First-principles data

Compound  Symmetry  Theory  Calculated band gap [eV]  measured
elemental nitrogen  Immm  HSE06+D3(BJ)  9.27  N2 (Pa-3): optical gap = 8.5 eV (film, 6 K, VUV absorption)